DFT results

| formula | symmetry | system | experimental value | method | remark | result |
|---|---|---|---|---|---|---|
| Mn2AsPSe6 | - | 2D sheet, using the Mn2AsPS6 cell parameters | - | PBEsol | doubtful: a control may not isolate what it is meant to, or may not be quite as described | E_vac − EF 4.64 eV |
| VFe2Al | Fm-3m | +1% biaxial strain in the (110) plane | - | WC | - | computed band-gap energy 0.00 eV |
| MgZnO2 | R-3m | -2% uniaxial strain along [1-100] | - | PET-OMAD-S (machine-learned potential) | - | average volume per atom 9.5 Å³ per atom |
| cubic ordered BaHf0.5Ti0.5O3 | Fm-3m | - | - | PBEsol | doubtful | average nearest-neighbor distance at the 6-coordinate Hf site 2.081 angstrom |
| orthorhombic germanium monosulfide | - | - | volume 20.48 Å³/atom (diffraction) | rev-vdW-DF2 | - | average volume per atom 20.8 Å³ per atom |
| Pt | Fm-3m | - | shear modulus 63.12 GPa (298 K, quasi-isotropic), Young's modulus 173 GPa (fcc), C11 346.7 GPa (fcc, 298 K), C12 250.7 GPa (single crystal, 300 K) | LDA | - | N(EF) 1.888 states/eV per atom; average band velocity magnitude at EF 4.265 10⁵ m/s; GH 67.86 GPa; VRH Young's modulus 189.5 GPa; elastic stiffness coefficient c11 373.4 GPa; elastic stiffness coefficient c12 268.4 GPa |
| cubic LuYAl2O6 | Fm-3m | - | - | rSCAN | - | computed minimum vertical band gap 3.529 eV |
| trigonal GeZn2O3 | P3m1 | - | - | PBEsol | - | ΔEf -1.18 eV per atom |
| orthorhombic TaTiSi2 | Cmmm | - | - | PW91 | - | average DOS within approximately ±0.2 eV of the Fermi level 0.555 states/eV per atom |
| TaAs | Fm-3m | - | - | HSE06 | - | computed band-gap energy 0.00 eV |
| gallium antimonide | - | -1.5% [111] uniaxial strain | GaSb (F-43m): highest zone-centre phonon 226 cm⁻¹ (by Raman scattering, on a bulk sample) | PBEsol | without LO-TO splitting | maximum zone-center phonon frequency (no LO-TO splitting) 226 1/cm |
| HfTiN2 | P-6m2 | - | - | PET-OMat-S (machine-learned potential) | - | average volume per atom 10.7 Å³ per atom |
| Sr3Nb2S7 | C2/m | at 0.5 GPa | - | PBEsol | - | average DOS within approximately ±0.4 eV of the Fermi level 0.271 states/eV per atom |
| tetragonal cobalt monosilicide | P4/mmm | - | - | LDA (VWN) | - | net spin moment 0.14 μB/atom |
| NaSbF6 | Fm-3m | +1.6% uniaxial strain along [110], other dimensions held | - | PBEsol | doubtful | harmonic mean of the directional hole effective masses 5.520 m₀ |
| tetragonal ZrTa2 | I4/mmm | - | - | PBEsol | - | average volume per atom 19.2 Å³ per atom |
| LiGaS2 | P-3m1 | -3% biaxial strain in the (0001) plane | unstrained LiGaS2 (Pna21): band gap 4.15 eV | PBE | - | computed band-gap energy 1.23 eV |
| beta-bismuth monoiodide | - | +2.25% [100] uniaxial strain | - | PET-OMat-S+D3(BJ) (machine-learned potential) | - | strain energy Es 0.794 meV per atom; uniaxial stress (tension positive) 0.276 GPa |
| indium(I) iodide | - | 2D sheet | - | HSE06@PBE | - | ionization energy 5.28 eV |
| w-boron nitride | - | - | - | GFN1-xTB (tight binding) | doubtful | electron effective mass m* 1.34 m₀ |
| tungsten | - | - | volume 15.85 Å³/atom (298 K, diffraction) | PBEsol | - | average volume per atom 15.7 Å³ per atom |
| MnTe | P63/mmc | +6.75% shear strain between [11-20] and [0001] | - | PBE | - | net spin moment 0.00 μB/atom |
| tetragonal LuFe2B2 | I4/mmm | - | - | PBE | - | ΔEf -0.46 eV per atom |
| PbBi2TiO6 | Pmm2 | - | - | PBEsol | doubtful | harmonic mean of the directional hole effective masses 1.103 m₀ |